Calculated properties

Formula & Space group & Case & measured & Functional & Result \\
\hline
MgNbO$_{3}$ & P$\bar{1}$, no. 2 & - & - & r2SCAN meta-GGA & calculated density 4.95 g cm⁻³; formation energy ΔE$_{cp}$ relative to the most competing phases 51 meV/atom; cohesive energy 6.19 eV/atom \\
Ca3Hf2O7 & Cmc21 & ion: Mn2+ & - & a hybrid's calculation of manganese's light (HSE06 ΔSCF on r2SCAN+U's structure, scaled to measurement) & Mn²⁺ emission energy 2.06 eV \\
BaBe$_{2}$N$_{2}$ & I4/mcm, no. 140 & (001) face & - & r2SCAN+rVV10 & ionization potential (IP) 1.30 eV \\
Rb$_{3}$Lu$_{2}$Sc$_{7}$Te$_{12}$ & C2/m, no. 12 & - & - & r2SCAN+rVV10 & surface energy of the most stable facet and termination 0.42 J m-2; electron work function for the energetically most favorable surface orientation and termination 0.88 eV \\
GaTeI & Pnnm, no. 58 & - & - & r2SCAN+rVV10 & formation energy per atom -0.48 eV/atom \\
AlF$_{3}$ & Cmmm, no. 65 & - & AlF3 (R-3c): band gap 11.0 eV (approximate value) & r2SCAN meta-GGA & calculated energy band gap 8.78 eV \\
Ti$_{3}$C$_{2}$As & P6$_{3}$/mmc, no. 194 & - & - & DFT (PBEsol) & formation energy per atom -0.97 eV/atom \\
RbTlTi$_{2}$O$_{5}$ & C2/m, no. 12 & - & - & r2SCAN meta-GGA & G-modulus 26 GPa; Young's modulus E 69 GPa \\
MgCoGaO4 & Imma & - & - & r2SCAN meta-GGA & calculated density 5.20 g cm⁻³; formation energy ΔE$_{cp}$ relative to the most competing phases 21 meV/atom; cohesive energy 5.04 eV/atom \\
NaCu$_{4}$Cd$_{2}$ZnGa$_{4}$ & P4/mbm, no. 127 & (110) face & - & r2SCAN meta-GGA & surface energy γ 0.85 J m-2 \\
SnIrTe & P2$_{1}$/c, no. 14 & - & - & r2SCAN+rVV10 & bulk modulus 120 GPa \\
Zn$_{3}$(BO$_{3}$)$_{2}$ & Pnnm, no. 58 & - & - & r2SCAN+rVV10 & formation energy per atom -2.08 eV/atom \\
Tl$_{2}$Zr$_{8}$Te$_{9}$ & R3m, no. 160 & - & - & r2SCAN+rVV10 & V/N 25.4 A^3/atom \\
Sr2Hg5In & Pmmn & - & - & r2SCAN meta-GGA & V/N 27.5 A^3/atom \\
CeTh$_{6}$HfO$_{16}$ & C2, no. 5 & non-spin-polarized & - & r2SCAN meta-GGA & calculated density 9.67 g cm⁻³; cohesive energy 7.85 eV/atom \\
Hf$_{4}$Nb$_{4}$TlSi$_{8}$Sb$_{4}$Te$_{4}$ & Cmmm, no. 65 & - & - & r2SCAN+rVV10 & weighted surface energy of the Wulff shape 0.63 J m-2; fraction of the Wulff shape covered by the predominant {hkl} family 68 %; flatness of the equilibrium crystal habit 4.72; elongation of the equilibrium crystal habit 1.01; equilibrium crystal shape (ECS) sphericity Ψ 0.64; formation energy of a 5 nm nanoparticle -0.455 eV/atom \\
Na$_{3}$Sr$_{2}$Ca$_{2}$In$_{3}$O$_{10}$ & C2/m, no. 12 & - & - & HSE06 hybrid DFT & calculated minimum direct band gap 4.12 eV; calculated energy gap including spin-orbit interaction 4.07 eV \\
FeVW$_{6}$Se$_{16}$ & Amm2, no. 38 & - & - & r2SCAN meta-GGA & calculated density 7.89 g cm⁻³; formation energy ΔE$_{cp}$ relative to the most competing phases 42 meV/atom; cohesive energy 4.63 eV/atom; total density of states (TDOS) at E$_{F}$ 0.05 per eV per atom \\
Ti$_{9}$N$_{7}$ & C2/m, no. 12 & (10$\bar{1}$) face & - & r2SCAN meta-GGA & work function Φ 3.07 eV \\
MgNiPt4Zn4 & P4/m & - & - & r2SCAN meta-GGA & calculated density 13.41 g cm⁻³; formation energy ΔE$_{cp}$ relative to the most competing phases 10 meV/atom; cohesive energy 4.11 eV/atom; total density of states (TDOS) at E$_{F}$ 0.23 per eV per atom \\
NbO(PO$_{4}$) & Pca2$_{1}$, no. 29 & - & - & r2SCAN meta-GGA & calculated density 3.38 g cm⁻³; formation energy ΔE$_{cp}$ relative to the most competing phases -39 meV/atom; cohesive energy 6.13 eV/atom \\
Cu$_{6}$Ga$_{6}$Te$_{5}$Se$_{7}$ & P1, no. 1 & - & - & r2SCAN+rVV10 & magnetization M 0.00 μB/atom \\
Ta$_{2}$Co$_{2}$GaSb & P$\bar{4}$m2, no. 115 & - & - & r2SCAN+rVV10 & magnetization M 0.00 μB/atom \\
Hg$_{2}$(SO$_{4}$)F$_{2}$ & C2/c, no. 15 & (20$\bar{1}$) face & - & r2SCAN+D3 & E$_{vac}$ − E$_{VBM}$ (semilocal DFT) 7.79 eV; electron affinity at the semilocal level 6.35 eV \\